DFT results

| Compound | Symmetry | Case | Theory | Remark | Result | experimental value |
|---|---|---|---|---|---|---|
| β-bismuth monoiodide | - | Se dopant on an I site (SeI) (site 2 of 2), 1/12 substitution | HSE06 | - | calculated maximum bandgap in the neighbourhood of the Fermi energy 0.557 eV; calculated E$_{LUMO}$ − E$_{HOMO}$ 0.000 eV; maximum atom-resolved spin moment 0.156 μ_B | BiI (C2/m): band gap 0.14 eV (ARPES on cleaved) |
| SnGeO$_4$ | P2$_1$/c, #14 | neutral Ge on the Sn site (GeSn), cell size N$_{atoms}$ = 24 | TPSS | - | calculated maximum bandgap in the neighbourhood of the Fermi energy 0.446 eV; calculated E$_{LUMO}$ − E$_{HOMO}$ 0.446 eV | - |
| GaInS$_2$ | R3m, #160 | neutral In on the Ga site (InGa), cell size N$_{atoms}$ = 28 | PBE+D3(BJ) | - | calculated maximum bandgap in the neighbourhood of the Fermi energy 1.014 eV; calculated E$_{LUMO}$ − E$_{HOMO}$ 1.014 eV | - |
| Ge$_2$STe | Cm, #8 | - | PBE | - | calculated maximum bandgap in the neighbourhood of the Fermi energy 0.465 eV; calculated E$_{LUMO}$ − E$_{HOMO}$ 0.465 eV | - |
| Zn$_4$CdMgO$_6$ | P3m1, #156 | Mn dopant on a Zn site (MnZn) (site 2 of 4), with 25% manganese | PBE0 | doubtful: the step to a band edge, which was taken from another method's bands, may not hold here | calculated maximum bandgap in the neighbourhood of the Fermi energy 0.788 eV; calculated E$_{LUMO}$ − E$_{HOMO}$ 0.788 eV | - |
| Zn$_2$Mg$_5$O$_7$ | C2/m, #12 | neutral missing O atom (VO) (next to 5 Mg and 1 Zn), cell size N$_{atoms}$ = 56 | vdW-DF-cx | - | calculated maximum bandgap in the neighbourhood of the Fermi energy 2.234 eV; calculated E$_{LUMO}$ − E$_{HOMO}$ 2.234 eV | - |
| boron nitride | Cmc2$_1$, #36 | neutral B on the N site (BN), -3% biaxial strain in the (10$\bar{1}$0) plane, 32-atom supercell | non-SCC DFTB (tight binding) | - | calculated maximum bandgap in the neighbourhood of the Fermi energy 7.449 eV; calculated E$_{LUMO}$ − E$_{HOMO}$ 0.390 eV | undoped BN (hexagonal (α-BN), P63/mmc): band gap 6.0 eV (approximate) |
| Ge$_5$SiN$_8$ | Pm, #6 | Se dopant on a N site (SeN) (site 2 of 8), 1/16 substitution | PBEsol | - | calculated maximum bandgap in the neighbourhood of the Fermi energy 1.480 eV; calculated E$_{LUMO}$ − E$_{HOMO}$ 0.000 eV | - |
| kyanite (Al$_2$SiO$_5$) | - | - | rSCAN | - | calculated maximum bandgap in the neighbourhood of the Fermi energy 6.597 eV; calculated E$_{LUMO}$ − E$_{HOMO}$ 6.597 eV | band gap 9.4 eV (kyanite, 300 K, normal-incidence specular reflectance) |
| AlGa$_2$N$_3$ | Cm, #8 | neutral Al on the Ga site (AlGa) (site 3 of 4), cell size N$_{atoms}$ = 24 | HSE06@PBE | - | calculated maximum bandgap in the neighbourhood of the Fermi energy 4.100 eV; calculated E$_{LUMO}$ − E$_{HOMO}$ 4.100 eV | AlGa2N3 (alloy, P63mc): band gap 4.09 eV (film, photoluminescence peak) |
| Ge3Si3N8 | R3 | - | LDA | - | calculated maximum bandgap in the neighbourhood of the Fermi energy 3.196 eV; calculated E$_{LUMO}$ − E$_{HOMO}$ 3.196 eV | - |
| Si$_5$GeN$_8$ | Pm, #6 | - | PBEsol | - | calculated maximum bandgap in the neighbourhood of the Fermi energy 3.853 eV; calculated E$_{LUMO}$ − E$_{HOMO}$ 3.853 eV | - |
| 4H-SiC | P63mc | N substituting for C (site 2 of 2), 1 in 16 | HSE03 | - | calculated maximum bandgap in the neighbourhood of the Fermi energy 2.057 eV; calculated E$_{LUMO}$ − E$_{HOMO}$ 0.000 eV | undoped SiC (4H, P63mc): band gap 3.26 eV (300 K) |
| As$_2$Si$_3$O$_9$ | P6$_3$/m, #176 | neutral missing O atom (VO) (next to 1 As and 1 Si), cell size N$_{atoms}$ = 28 | HSE06@PBE | - | calculated maximum bandgap in the neighbourhood of the Fermi energy 4.745 eV; calculated E$_{LUMO}$ − E$_{HOMO}$ 4.745 eV | - |
| Sb$_2$Se$_2$Te | - | neutral missing Se atom (VSe) in a sheet, cell size N$_{atoms}$ = 35 | HSE03 | - | calculated maximum bandgap in the neighbourhood of the Fermi energy 0.581 eV; calculated E$_{LUMO}$ − E$_{HOMO}$ 0.581 eV | - |
| In$_3$ScN$_4$ | Pm$\bar{3}$m, #221 | - | PBE | - | calculated maximum bandgap in the neighbourhood of the Fermi energy 0.274 eV; calculated E$_{LUMO}$ − E$_{HOMO}$ 0.274 eV | - |
| CdZnS2 | P3m1 | - | PBEsol | - | calculated maximum bandgap in the neighbourhood of the Fermi energy 1.114 eV; calculated E$_{LUMO}$ − E$_{HOMO}$ 1.114 eV | - |
| bct carbon | I4/mmm, #139 | neutral C vacancy (VC), cell size N$_{atoms}$ = 32 | HSE06 | - | calculated maximum bandgap in the neighbourhood of the Fermi energy 0.278 eV; calculated E$_{LUMO}$ − E$_{HOMO}$ 0.000 eV; maximum atom-resolved spin moment 0.293 μ_B | C (diamond, Fd-3m): band gap 5.47 eV (undoped) |
| Sb$_4$S$_3$SeTe$_2$ | - | Sn dopant on a Sb site (SnSb) (site 3 of 4) in a sheet, 1/16 substitution | PBEsol | - | calculated maximum bandgap in the neighbourhood of the Fermi energy 0.355 eV; calculated E$_{LUMO}$ − E$_{HOMO}$ 0.029 eV | - |
| Al$_2$BAs$_3$ | P3m1, #156 | Si dopant on a B site (SiB) (site 2 of 2), 1/6 substitution | r2SCAN | - | calculated maximum bandgap in the neighbourhood of the Fermi energy 0.239 eV; calculated E$_{LUMO}$ − E$_{HOMO}$ 0.000 eV | - |
| CaZn5O6 | P3m1 | - | PBEsol+D3(BJ) | - | calculated maximum bandgap in the neighbourhood of the Fermi energy 0.987 eV; calculated E$_{LUMO}$ − E$_{HOMO}$ 0.987 eV | - |
| InGaAlAs3 | P1 | - | HSE06@PBE | - | calculated maximum bandgap in the neighbourhood of the Fermi energy 1.085 eV; calculated E$_{LUMO}$ − E$_{HOMO}$ 1.085 eV | - |
| InGaAl4N6 | P3m1 | neutral Al vacancy (site 3 of 4), 36-atom cell | LAK | doubtful | calculated maximum bandgap in the neighbourhood of the Fermi energy 1.196 eV | - |
| calcium fluoride | Pnma, #62 | neutral missing F atom (VF) (3-fold site), cell size N$_{atoms}$ = 24 | PBE0@PBE | - | calculated maximum bandgap in the neighbourhood of the Fermi energy 6.926 eV; calculated E$_{LUMO}$ − E$_{HOMO}$ 2.341 eV; total magnetic moment per cell 1 μ_B; maximum atom-resolved spin moment 0.033 μ_B | undoped CaF2 (Fm-3m): band gap 11.8 eV |
| monoclinic ZrO2 | P21/c | P substituting for O (3-fold site), 1 in 16 | PBEsol | - | calculated maximum bandgap in the neighbourhood of the Fermi energy 1.360 eV; calculated E$_{LUMO}$ − E$_{HOMO}$ 0.569 eV | undoped ZrO2 (P21/c): band gap 5.5 eV |
| CsSb$_2$S$_4$ | P$\bar{1}$, #2 | neutral missing Cs atom (VCs), cell size N$_{atoms}$ = 28 | PBE0 | doubtful | calculated maximum bandgap in the neighbourhood of the Fermi energy 2.020 eV | undoped CsSb2S4 (P-1): band gap 2.05 eV (experimental gap quoted from McCarthy and Kanatzidis) |
| MoWSe$_2$Te$_2$ | P3m1, #156 | neutral missing Se atom (VSe) (next to 3 Mo), cell size N$_{atoms}$ = 24 | HSE06 | doubtful: the step to a band edge, which was taken from another method's bands, may not hold here | calculated maximum bandgap in the neighbourhood of the Fermi energy 0.318 eV; calculated E$_{LUMO}$ − E$_{HOMO}$ 0.318 eV | - |
| MgAl2S2Se2 | R-3m | Bi substituting for Se, under -2.4% of biaxial strain in the (0001) plane (on the ordered crystal's own axes), 1 in 8 | PBE+D3(BJ) | - | calculated maximum bandgap in the neighbourhood of the Fermi energy 1.423 eV; calculated E$_{LUMO}$ − E$_{HOMO}$ 0.000 eV | - |
| Mo2S3Se | Pm | neutral S vacancy (site 1 of 3), 36-atom cell | LDA | - | calculated maximum bandgap in the neighbourhood of the Fermi energy 0.438 eV; calculated E$_{LUMO}$ − E$_{HOMO}$ 0.438 eV | Mo2S3Se (alloy, P63/mmc): optical gap 1.79 eV (1 layer, photoluminescence) |
| ScGeBi$_3$Te$_7$ | P3m1, #156 | neutral missing Te atom (VTe) (site 4 of 7), cell size N$_{atoms}$ = 36 | HSE06 | - | calculated maximum bandgap in the neighbourhood of the Fermi energy 0.545 eV; calculated E$_{LUMO}$ − E$_{HOMO}$ 0.545 eV | - |
| AgLaO$_2$ | P6$_3$/mmc, #194 | neutral missing Ag atom (VAg), cell size N$_{atoms}$ = 32 | PBE | - | calculated maximum bandgap in the neighbourhood of the Fermi energy 2.992 eV; calculated E$_{LUMO}$ − E$_{HOMO}$ 0.000 eV | - |
| rutile GeO2 | P42/mnm | In substituting for Ge, 25% In | PBE+D3(BJ) | - | calculated maximum bandgap in the neighbourhood of the Fermi energy 1.414 eV; calculated E$_{LUMO}$ − E$_{HOMO}$ 0.000 eV | undoped GeO2 (rutile, P42/mnm): band gap 4.68 eV (10 K, optical absorption) |